Computed values

crystal, space group, system, measured, functional, remark, result
Fe4MnV, P63mc, -, -, PBEsol, doubtful, mass per unit volume 8.119 g cm⁻³; avg. NN distance rNN 2.373 Å; a-axis lattice constant 4.576 Å; length of lattice vector c 7.426 Å; average of the 16 shortest interatomic distances from the V site 2.706 Å
HfTaN2, C2/m, -, -, PBEsol, -, mass per unit volume 14.40 g cm⁻³; avg. NN distance rNN 2.227 Å; a-axis lattice constant 12.67 Å; lattice constant b 2.987 Å; length of lattice vector c 7.758 Å; cell angle beta (conventional cell) 114.0 degrees
RuHfCa2O6, P4/mmm, -, -, PBE, -, mass per unit volume 5.849 g cm⁻³; avg. NN distance rNN 2.148 Å; a-axis lattice constant 4.016 Å; length of lattice vector c 8.023 Å; average of the 12 shortest interatomic distances from the Ca site 2.839 Å
Li3SbNi2O6, C2/m, "C2/m ordering, 56% unlike pairs", "Li3SbNi2O6 (C2/m): a = 5.183, b = 8.968, c = 5.158 Å (powder, X-ray diffraction, on the paper's own axes)", PBE, -, mass per unit volume 5.085 g cm⁻³; avg. NN distance rNN 2.018 Å; a-axis lattice constant 9.921 Å; lattice constant b 9.098 Å; length of lattice vector c 5.236 Å; cell angle beta (conventional cell) 100.3 degrees
ZrHfN2, P3m1, -, -, PBE, -, mass per unit volume 10.36 g cm⁻³; avg. NN distance rNN 2.280 Å; a-axis lattice constant 3.173 Å; length of lattice vector c 16.42 Å
La2MoSbSe2, P-4m2, -, -, PBE, -, mass per unit volume 6.813 g cm⁻³; avg. NN distance rNN 2.953 Å; a-axis lattice constant 4.061 Å; length of lattice vector c 9.657 Å; average of the 4 shortest interatomic distances from the Se site 2.993 Å
quartz-type GeO2, -, -, "density 4.228 g/cm³ (hexagonal, α-quartz type), a = 4.987, c = 5.652 Å (α-quartz type, 299 K)", PBE, -, mass per unit volume 4.027 g cm⁻³; avg. NN distance rNN 1.767 Å; a-axis lattice constant 5.090 Å; length of lattice vector c 5.768 Å; shortest interatomic distance involving Ge 1.767 Å
alpha-MnS, Fm-3m, -, "density 4.0546 g/cm³ (alabandite, X-ray), a = 5.22 Å", PBE, not the ground state, mass per unit volume 4.385 g cm⁻³; avg. NN distance rNN 2.544 Å; a-axis lattice constant 5.089 Å; average of the 6 shortest interatomic distances from the Mn site 2.544 Å
AuGaSb, P4/nmm, -, -, LDA, -, mass per unit volume 9.482 g cm⁻³; avg. NN distance rNN 2.632 Å; a-axis lattice constant 5.188 Å; length of lattice vector c 5.055 Å; average of the 10 shortest interatomic distances from the Ga site 3.145 Å
rutile RuO2, -, -, "density 6.97 g/cm³ (rutile), a = 4.51, c = 3.11 Å (tetragonal)", PBEsol, -, mass per unit volume 7.160 g cm⁻³; avg. NN distance rNN 1.933 Å; a-axis lattice constant 4.466 Å; length of lattice vector c 3.094 Å; average of the 6 shortest interatomic distances from the Ru site 1.960 Å
Al2Ga3P2Sb3, Cm, -, -, PBEsol, -, mass per unit volume 4.577 g cm⁻³; avg. NN distance rNN 2.455 Å; a-axis lattice constant 21.47 Å; lattice constant b 4.140 Å; length of lattice vector c 5.857 Å; cell angle beta (conventional cell) 105.8 degrees
InZn2Hg, F-43m, -, -, PBEsol, -, mass per unit volume 9.334 g cm⁻³; avg. NN distance rNN 2.954 Å; a-axis lattice constant 6.822 Å; average of the 8 shortest interatomic distances from the In site 2.954 Å
VRh3, Pm-3m, +2.4% uniaxial strain along [001], -, PBEsol, -, mass per unit volume 11.08 g cm⁻³; avg. NN distance rNN 2.644 Å; minimum first-shell distance around V 2.644 Å; d_max from V to its first coordination shell 2.686 Å; mean lateral strain ε_lat -0.678 %
cubic ZrBaO3, Pm-3m, ε_biax = +1.2% in the (110) plane, unstrained ZrBaO3 (Pm-3m): density 6.26 g/cm³ (pycnometry), PBE, -, mass per unit volume 5.967 g cm⁻³; avg. NN distance rNN 2.294 Å; minimum first-shell distance around Ba 2.968 Å; d_max from Ba to its first coordination shell 3.028 Å; perpendicular strain ε⊥ along the (110) normal -0.792 %
AlGa3P2Sb2, I212121, -, -, PBE, -, mass per unit volume 4.468 g cm⁻³; avg. NN distance rNN 2.491 Å; a-axis lattice constant 5.850 Å; lattice constant b 5.852 Å; length of lattice vector c 23.52 Å
Li2AgBi, Fm-3m, -, -, PBEsol, -, mass per unit volume 7.568 g cm⁻³; avg. NN distance rNN 2.867 Å; a-axis lattice constant 6.621 Å; average of the 8 shortest interatomic distances from the Bi site 2.867 Å
Pr3GaC, Pm-3m, -, -, PBE, -, mass per unit volume 6.861 g cm⁻³; avg. NN distance rNN 2.686 Å; a-axis lattice constant 4.961 Å; average of the 12 shortest interatomic distances from the Ga site 3.508 Å
Nb3Ta2C5, C2/m, -, -, r2SCAN, -, mass per unit volume 10.39 g cm⁻³; avg. NN distance rNN 2.224 Å; a-axis lattice constant 10.50 Å; lattice constant b 3.162 Å; length of lattice vector c 7.753 Å; cell angle beta (conventional cell) 119.5 degrees
Mg2PBr, P-6m2, -, -, rev-vdW-DF2, -, mass per unit volume 2.370 g cm⁻³; avg. NN distance rNN 2.609 Å; a-axis lattice constant 4.343 Å; length of lattice vector c 20.52 Å; avg. 1NN shell distance (Mg site) 2.634 Å
CSn3, Pm, -, -, PBEsol, -, mass per unit volume 6.249 g cm⁻³; avg. NN distance rNN 2.338 Å; a-axis lattice constant 7.885 Å; lattice constant b 3.431 Å; length of lattice vector c 10.97 Å; cell angle beta (conventional cell) 98.56 degrees
In3GaAs2P2, P-4m2, -, -, PBE, -, mass per unit volume 4.904 g cm⁻³; avg. NN distance rNN 2.561 Å; a-axis lattice constant 4.208 Å; length of lattice vector c 11.97 Å; average of the 4 shortest interatomic distances from the P site 2.522 Å
HfSSe, P3m1, -, -, rev-vdW-DF2, -, mass per unit volume 6.851 g cm⁻³; avg. NN distance rNN 2.587 Å; a-axis lattice constant 3.673 Å; length of lattice vector c 6.005 Å; average of the 6 shortest interatomic distances from the Hf site 2.609 Å
WSSe, Imm2, -, -, PBE+D3(BJ), -, mass per unit volume 8.744 g cm⁻³; avg. NN distance rNN 2.447 Å; a-axis lattice constant 3.218 Å; lattice constant b 25.04 Å; length of lattice vector c 5.560 Å; average of the 6 shortest interatomic distances from the W site 2.472 Å
Cd2SSe, Amm2, -, -, rVV10, -, mass per unit volume 5.749 g cm⁻³; avg. NN distance rNN 2.718 Å; a-axis lattice constant 3.942 Å; lattice constant b 3.876 Å; length of lattice vector c 12.70 Å; average of the 5 shortest interatomic distances from the Cd site 2.780 Å